Calculated properties

Q: What does r2SCANh give for Ba$_{2}$PbTiO$_{6}$ (space group Fm-3m)?
A: The theoretical band-gap energy is 2.86 eV.

As measured, SnSe (Pnma) has a band gap of 0.92 eV (single crystal, grown by chemical vapour transport).
Task: estimate the HSE06 hybrid DFT result for SnSe (space group Pnma).
Answer: theoretical band-gap energy 0.29 eV

Q: What does HSE06 hybrid DFT give for CsCu$_{2}$H$_{3}$ (space group Cmcm)?
A: The theoretical band-gap energy is 2.64 eV.

Q: What does r2SCAN meta-GGA give for Li$_{2}$S$_{2}$O$_{6}$ (space group R-3)?
A: The theoretical band-gap energy is 5.94 eV.

Q: What does r2SCAN meta-GGA give for La$_{2}$Co$_{3}$Zn$_{14}$ (space group R-3m)?
A: The theoretical band-gap energy is 0.00 eV.

Task: estimate the HSE06 hybrid DFT result for MgS2O7 (space group C2).
Answer: theoretical band-gap energy 7.90 eV

Q: What does r2SCAN meta-GGA give for LaC6 (space group P6/mmm)?
A: The theoretical band-gap energy is 0.00 eV.

Q: What does HSE06+D3 give for palladium(II) chloride (space group C2/m)?
A: The theoretical band-gap energy is 2.31 eV.

Task: estimate the HSE06 hybrid DFT result for γ-SeO2 (space group Pmc21).
Answer: theoretical band-gap energy 5.12 eV

Experimentally, HgIn2Se4 (I-4) has a band gap of 1.45 eV.
Q: What does HSE06 hybrid DFT give for mercury indium selenide (space group Fd-3m)?
A: The theoretical band-gap energy is 0.38 eV.

Q: What does DD-RSH-CAM with spin-orbit coupling give for CsK$_{2}$P (space group Fm-3m)?
A: The theoretical band-gap energy is 2.38 eV.

Q: What does HSE06 with spin-orbit coupling give for double perovskite Cs$_{2}$BiCuCl$_{6}$ (space group Fm-3m)?
A: The theoretical band-gap energy is 1.54 eV.

Q: What does r2SCAN meta-GGA give for Gd$_{4}$CO$_{4}$ (space group R-3m)?
A: The theoretical band-gap energy is 0.45 eV.

Q: What does HSE06 hybrid DFT give for Sr2Ge3O8 (space group P-1)?
A: The theoretical band-gap energy is 4.94 eV.

Task: estimate the GW (G0W0@r2SCAN) result for LiClO$_{4}$·H$_{2}$O (space group P1).
Answer: theoretical band-gap energy 10.20 eV

Q: What does HSE06 hybrid DFT give for Cs$_{2}$LuInCl$_{6}$ (space group R-3)?
A: The theoretical band-gap energy is 4.17 eV.

Task: estimate the HSE06 hybrid DFT result for CdInGaTe4 (space group I-4).
Answer: theoretical band-gap energy 1.81 eV

Task: estimate the DD-RSH-CAM with spin-orbit coupling result for Pa$_{2}$ZrO$_{5}$S$_{2}$ (space group P3m1).
Answer: theoretical band-gap energy 2.68 eV

As measured, MoN (P63mc) has a band gap of 0 eV (a metal, no gap).
Task: estimate the DFT (PBE) result for δ-MoN (space group P63mc).
Answer: theoretical band-gap energy 0.00 eV

Task: estimate the HSE06 hybrid DFT result for KTl2Ag3S3 (space group P4/nmm).
Answer: theoretical band-gap energy 1.37 eV

Task: estimate the r2SCAN+rVV10 result for AgHg$_{4}$O$_{4}$F (space group C2/c).
Answer: theoretical band-gap energy 0.00 eV

Q: What does HSE06 hybrid DFT give for barium diuranate (space group I4/mmm)?
A: The theoretical band-gap energy is 3.27 eV.

Task: estimate the HSE06 hybrid DFT result for HgPdCl$_{4}$ (space group P-42$_{1}$m).
Answer: theoretical band-gap energy 2.33 eV

Q: What does r2SCAN+rVV10 give for KNaLu$_{2}$Te$_{4}$ (space group R-3m)?
A: The theoretical band-gap energy is 1.56 eV.